First-principles data

gaseous C7H6F2N (SMILES Nc1ccc([C](F)F)cc1) by ωB97M-V//ωB97X-D3(BJ) (remark: not checked against measurements) => electron affinity E(optimized neutral) − E(optimized anion) 0.83 eV
0.50 ML O/Mo(110) in the (2×1) phase (3-fold hollow sites), reaction Hf(NMe2)4 → C8H23HfN4* + H* (by C-H scission, with the H going to the surface's O; Hf(NMe2)4 = tetrakis(dimethylamido)hafnium), 1.12 nm² cell, gas at 10 Pa by transition-state theory on optB88-vdW//r2SCAN+rVV10 (remark: r2SCAN+rVV10 missed its lab check on sticking probabilities; crowded by its periodic images; other bonds change too; the adsorbed molecule has a nearly broken bond; with estimated vibrations) => common logarithm of the forward reaction rate coefficient (per second, from the adsorbed state) at 250 °C -0.9
interstitial O at the coincidence interface of RhAl(110) with O-terminated α-quartz SiO2(0001), one solute atom per 1.25 nm², matched at 10:6 surface cells, rotated by 0°, SiO2 strained by 0.9% and -1.1% by PBEsol (remark: not checked against measurements; an idealized interface, with no sites tried inside the SiO2; the partner has distorted) => segregation energy of the most favorable segregation site, with respect to an interstitial site in bulk RhAl (negative for binding) -2.71 eV
SiH$_{2}$Cl on Si-terminated C54 TiSi$_{2}$(111) with preadsorbed N(CH$_{3}$)$_{2}$ (3.7 nm⁻²), 1.36 nm² cell by r2SCAN+rVV10//rev-vdW-DF2 (remark: the same calculation in rev-vdW-DF2 missed its lab check on clean surfaces; the layer rearranges into a higher form than its reference, and a lower one may exist) => ΔE$_{f}$ (vs. SiH$_{4}$(g), HCl(g), H$_{2}$(g)) -0.81 eV, shift in adsorption energy vs. the clean surface (positive if weaker) 0.53 eV
HfO2/SiO2 on Si(110), mean line of the regular Si atoms inside the amorphous SiO2 on the channel's lower face in a stack by r2SCAN ΔSCF on HSE06 geometries (remark: one small model of the interface; includes this model's interface dipole) => Si 2p core-electron binding energy (CEBE) from the Si VBM, with one-line calibration to experiment 102.66 eV
otherwise H-covered Si(001)-2×1, reaction GeH3CH3(g) → GeH2CH3* + H* (dissociative adsorption) at the two atoms of one dimer (bare Si and bare Si), 2.36 nm² cell by transition-state theory on rev-vdW-DF2//r2SCAN+rVV10 (remark: r2SCAN+rVV10 missed its lab check on barriers) => log10 k$_{ads}$→TS (k in s⁻¹) at 800 °C 10.5, log10 k$_{ads}$→TS (k in s⁻¹) at 1000 °C 10.8
acetone adsorbed on dried amorphous SiO2, with strained, exposed Si and 1.4 free OH per nm², coverage 0.69 per nm², intact by r2SCAN+rVV10 (remark: one small patch, and a learned potential made the glass; the surface is metastable, as it has a lower form; at best metastable, as a reacted form is lower in r2SCAN+rVV10) => shortest bond from adsorbate O to surface Si 1.82 angstrom, largest change in C-O bond length on adsorption 0.038 angstrom, largest change in C-C bond length on adsorption -0.035 angstrom
intermediate of the gas-phase reaction Hf(CH3O)(MeCp)2(CH3) + cyclo[NHSiH2NHSiH2] → Hf(NHSiH2NHSiH2OCH3)(MeCp)2(CH3), singlet, with both the old and the new bonds; second reactant: a molecular model of a silazane ring of two Si; surface modeled: silicon nitride by ωB97X-D3(BJ) => net Hirshfeld charge on the first reactant moiety 0.19 e
Ru(CH2C(CH)CH2)(C6H6) adsorbed on Ru(0001) precovered with 12.6 O per nm², 1.59 nm² cell by r2SCAN+rVV10//rev-vdW-DF2 (remark: the same calculation in rev-vdW-DF2 missed its lab check on clean surfaces) => formation energy (reference species: Ru(s), CH$_{4}$(g), H$_{2}$(g)) 12.20 eV, shift in adsorption energy vs. the clean surface (positive if weaker) 2.68 eV
P21/c monoclinic phase of Hf$_{0.5}$Zr$_{0.5}$O$_{2}$ with Al dopants at 6.25% of cation sites and charge-neutralizing O vacancies at 1.56% of sites, clamped to the polar phase's (001) plane at +2% biaxial strain, in its own lowest orientation, one quasi-random Hf15Zr15Al2O63 cell by PBEsol (remark: not checked against measurements) => mean static k value at fixed strain 18.9, low-frequency clamped dielectric constant normal to the film, long and twofold axes in-plane 21.3, mean electronic dielectric constant 4.99, minimum principal value of the static relative permittivity tensor at fixed strain 16.1, intermediate principal static κ at fixed strain 19.0, largest principal static dielectric constant at fixed strain 21.5
elementary step CH$_{3}$CH(CH$_{3}$)NC(CH$_{3}$)NC(CH)CH$_{3}$* → CH$_{3}$CH(CH$_{3}$)NC(CH$_{3}$)N* + CH$_{3}$CCH* on CoSi(100) with mixed Co/Si termination by r2SCAN+rVV10//rev-vdW-DF2 (remark: the same calculation in rev-vdW-DF2 missed its lab check; the slab's lower magnetic state isn't used) => activation energy (E$_{a}$) relative to the adsorbed reactant state 0.54 eV
polar orthorhombic Hf$_{0.5}$Zr$_{0.5}$O$_{2}$ doped with 3.12% Mg (cation-site basis) with both compensating (1.56%) and uncompensated (3.12%) vacancies on the O sites, stress-free, one quasi-random Zr16Hf15MgO61 cell, single domain, axis 1 the long one and 3 along the polarization as counted from fluorite by PBEsol (remark: not checked against measurements) => piezoelectric coefficient e$_{33}$ -1.27 C m⁻², piezoelectric coefficient e$_{31}$ -0.80 C m⁻², piezoelectric coefficient e$_{32}$ -1.16 C m⁻², piezoelectric coefficient e$_{15}$ 0.00 C m⁻², piezoelectric coefficient e$_{24}$ 0.94 C m⁻²
polar orthorhombic Hf$_{0.5}$Zr$_{0.5}$O$_{2}$ (space group Pca2₁), (001) film at 0% biaxial strain, one quasi-random Hf16Zr16O64 cell, uniform polarization reversal through the tetragonal structure by r2SCAN+rVV10 (remark: this method missed its lab check; real films switch at far lower fields) => intrinsic coercive field from the maximum slope of the switching path, forward 14.7 MV/cm, ideal coercive field from the steepest point of the switching energy profile, backward 14.7 MV/cm
CH$_{2}$C* on Al/Ir-terminated IrAl(110) by rev-vdW-DF2 => shortest C–Ir bond length between adsorbate and surface 2.06 angstrom, shortest C–Al bond length between adsorbate and surface 2.11 angstrom, C-C bond length of the adsorbed species 1.36 angstrom, adsorbate C–H bond length 1.10 angstrom
IrF$_{6}$* + AlH$_{2}$* → IrF$_{5}$* + AlH$_{2}$F* on Ir(111) by harmonic transition-state theory on rev-vdW-DF2 (remark: this method missed its lab check on barriers; a bond is so stretched that an adsorbate may be little more than its pieces; a lower path, on which other bonds change too, may exist) => log10 of the forward rate constant in site⁻¹ s⁻¹ at 200 °C and unit coverages 10.7, log10 of the forward rate constant in site⁻¹ s⁻¹ at 300 °C and unit coverages 10.9, log10 of the forward rate constant in site⁻¹ s⁻¹ at 400 °C and unit coverages 11.1, log10 of the backward rate constant in site⁻¹ s⁻¹ at 300 °C and unit coverages -16.7
(100)-oriented orthorhombic Hf$_{0.5}$Zr$_{0.5}$O$_{2}$ on amorphous Al$_{2}$O$_{3}$, Al atom (bonded to 6 O at 1.79 to 2.15 Å; 0.7 Å into the amorphous Al2O3 from the interface) in a stack by HSE06 (remark: one small model of the interface; the alloy is an ordered stand-in) => IAO atomic charge of aluminum in the electronic ground state 1.20 e
PtAl$_{2}$ (Fm-3m) by r2SCAN => ΔE$_{f}$ -0.98 eV per atom [experiment: formation enthalpy -252 kJ/mol (quoted from the de Boer and Pretorius compilations)]
non-crystalline In–Ga–Zn oxide with [In]:[Ga]:[Zn] = 1:1:2, O atom (of a hydroxyl; neighbours Zn at 1.98 Å (which has 4 O), In at 2.19 Å (5 O), In at 2.53 Å (6 O); H at 0.970 Å; 0.97 Å from the defect) at interstitial H (charge +1; as a hydroxyl; nearest metals Zn at 2.3 Å, In at 2.6 Å, In at 2.8 Å, Ga at 2.8 Å and Zn at 3.3 Å), 1 eV broadening, energy scale calibrated to ZnO's measured peak by LAK with a full core hole on r2SCAN geometries (remark: such values missed their lab check; a learned potential made the glass) => photon energy at which the O K-edge absorption cross section first reaches 0.25 Mb 533.41 eV, O K-edge absorption centroid position in the 528–548 eV window 539.12 eV, O K-edge XAS peak position (1st of 3 peaks) 535.4 eV, energy position of oxygen K-edge XANES peak 2 of 3 538.7 eV, oxygen K-edge NEXAFS peak position (3rd peak out of 3) 544.3 eV
non-crystalline In–Ga–Zn oxide with [In]:[Ga]:[Zn] = 1:2:1, O atom (bonded to 3 Ga; to 2 Ga and 1 Zn without the defect; 3.73 Å from the defect) at an O vacancy holding one H (charge +1; as H on metal; the missing O was bonded to 3 Ga; nearest metals Ga at 1.9 Å, Ga at 2.3 Å, Ga at 2.3 Å, Zn at 2.5 Å and Ga at 3.4 Å) by r2SCAN (remark: such values missed their lab check; a learned potential made the glass; the sign means little, as η is near 1) => ¹⁷O NMR quadrupolar coupling parameter C_Q 3.57 MHz, EFG asymmetry parameter η 0.99
intermediate in the gas-phase exchange of ligands between RhCl3 and Al(CH3)3 to give Rh(CH3)Cl2 and Al(CH3)2Cl, singlet, both breaking and forming bonds present, off the reaction path by ωB97M-V//ωB97X-D3(BJ) (remark: not checked against measurements; a ground state's spin is unsure) => ΔH_298 with respect to the isolated reactants -188.2 kJ mol⁻¹
an isolated pair of neutral Ne and Al atoms, lowest electronic state found, relative to the separate atoms by scalar-relativistic LDA (remark: not checked against measurements) => interaction energy ΔE$_{int}$ at 2.6 Å -0.011 eV, interaction energy ΔE$_{int}$ at 2.8 Å -0.038 eV, interaction energy ΔE$_{int}$ at 3 Å -0.044 eV
clean (111) surface of platinum, HfCl4 adsorbed on a full inhibitor layer of trimethoxy(propyl)silane (bound by Si(nPr)(OMe)3 → SiC6H15O3* + ½ H2; 1.8 per nm²), 1.67 nm² cell by optB88-vdW//r2SCAN+rVV10 (remark: not checked against measurements) => adsorption energy for molecular (undissociated) adsorption, negative if favorable -1.37 eV
gas-phase DEA reaction AsH$_{2}$(NH$_{2}$) + e⁻ → AsH(NH$_{2}$)⁻ + H by PBE0-D3(BJ)//ωB97X-D3(BJ) (remark: not checked against measurements) => 0 K thermochemical limit for the reaction 2.08 eV
loss of a C atom from CNH$_{2}$* to the Al/Co-terminated CoAl(110) surface, leaving NH$_{2}$* + C* by r2SCAN+rVV10//rev-vdW-DF2 (remark: the same calculation in rev-vdW-DF2 missed its lab check; the slab's lower magnetic state isn't used) => activation energy (E$_{a}$) relative to the adsorbed reactant state 1.69 eV